First-principles data

## Ca₂SnO₄ in Pbam, -1.5% [001] uniaxial strain
rigid-ion Morse (force field) results
remark: without LO-TO splitting
maximum zone-center phonon frequency (no LO-TO splitting): 728 cm⁻¹

## In2GaAlS5O in Cm, -3.6% uniaxial strain along [010]
r2SCAN meta-GGA results
mean atomic volume: 19 Å³ per atom

## Hg2CuTi-type Ti₂CoSi
DFT (PBE) results
mean atomic volume: 14 Å³ per atom

## 1T-NbTe₂ in P3̄m1
vdW-DF-C09 results
remark: without LO-TO splitting
maximum zone-center phonon frequency (no LO-TO splitting): 258 cm⁻¹
measured: NbTe2 (monoclinic distorted 1T, C2/m): highest zone-centre phonon = 254.1 cm⁻¹ (Raman spectroscopy)

## Ti2CoCu in P4/mmm, +1% biaxial strain in the (100) plane
DFT (PBE) results
net magnetic moment μ: 0.1 μ_B/atom

## Tl₃NbSe₄ in I4̄3m
DFT (PBE) results
average electron effective mass: 1.21 m₀

## LuFe₂O₄ in R3̄m, opposite spins on successive (101̄0) layers
DFT (PBE) results
net magnetic moment μ: 0.0 μ_B/atom
measured: LuFe2O4 (R-3m): net moment = 0.414 μB/atom (a saturated moment, from the magnetisation)

## TaWRu₂ in Pmmm
r2SCAN meta-GGA results
density of electronic states g(E) within roughly 0.2 eV on either side of the Fermi level: 1.044 states/eV per atom
mean magnitude of the group velocity on the Fermi surface: 4.358 10⁵ m/s

## Zn₂Hg₂Se₃Te in Pm, +1.2% [100] uniaxial strain
Stillinger-Weber (force field) results
elastic strain energy: 0.847 meV per atom
uniaxial stress (tension positive): 0.857 GPa

## Ge₃Si in R3m, biaxially strained by -0.75% in the (0001) plane
DFT (PBEsol) results
strain perpendicular to the (0001) plane: 0.295 %

## TiMoS₄ in P6̄m2, -1.5% strain along the [11̄00] axis, no transverse cell relaxation
optB88-vdW results
calculated band-gap energy: 0.0 eV

## Ni₆SbSe₂ in I4mm, in the unit cell of Ni₆SbTe₂
optB88-vdW results
density of electronic states g(E) within roughly 0.2 eV on either side of the Fermi level: 0.930 states/eV per atom